Computed values

| compound | symmetry | functional | volume [Å³/atom] | expt. |
|---|---|---|---|---|
| Ca2Rh2B | C2/c | r2SCAN | 18.2 | - |
| SrZn4Si3 | P4/mmm | r2SCAN | 18.1 | - |
| Fe3VSe4 | P-4 | r2SCAN | 21.9 | - |
| NaCaTmF6 | P3 | r2SCAN | 11.8 | - |
| NpTi2O6 | C2/m | r²SCAN+U | 12.4 | - |
| C18H17FO2S | P-1 | r²SCAN+rVV10 | 9.3 | - |
| Cs6Ho21Te34Cl | C2/m | r²SCAN+rVV10 | 36.2 | volume = 36.34 Å³/atom (293 K, diffraction) |
| CsKCo2Br8 | P-1 | r²SCAN+U+rVV10 | 34.3 | - |
| K5BrO6 | C2/m | r2SCAN | 16.6 | - |
| In12SnBi7 | R-3 | r²SCAN+rVV10 | 28.6 | - |
| C7H8ClCuN3O2 | P-1 | r²SCAN+rVV10 | 9.6 | volume = 10.04 Å³/atom (193 K, diffraction) |
| Sr2CoTeO6 | P-1 | r²SCAN+U | 12.6 | - |
| Sr2UN3 | Fddd | r2SCAN | 16.9 | - |
| Y2AuIn3 | Pmm2 | r2SCAN | 24.2 | - |
| NaCd2MnBr8 | P2/m | r²SCAN+U+rVV10 | 28.2 | - |
| Sc2RhGe2 | C2/m | r2SCAN | 17.9 | - |
| K2Li3IrO6 | C2/m | r2SCAN | 12.9 | - |
| PdSe2 (palladium diselenide) | R-3m | r²SCAN+rVV10 | 21.9 | PdSe2 (Pbca): volume = 21.20 Å³/atom (diffraction) |
| Ba2Au3GaSb4 | P-4m2 | r²SCAN+rVV10 | 26.7 | - |
| RhIrPt | I4mm | r2SCAN | 14.4 | - |
| Li2SbAsS4 | Imma | r2SCAN | 19.2 | - |
| ordered Ba0.75Sr0.125Ca0.125 | Amm2 | r2SCAN | 62.2 | - |
| InS (indium monosulfide) | R3m | r2SCAN | 24.2 | InS (Pnnm): volume = 23.29 Å³/atom (diffraction) |
| ScCuAu4Zn2 | R-3m | r2SCAN | 16.2 | - |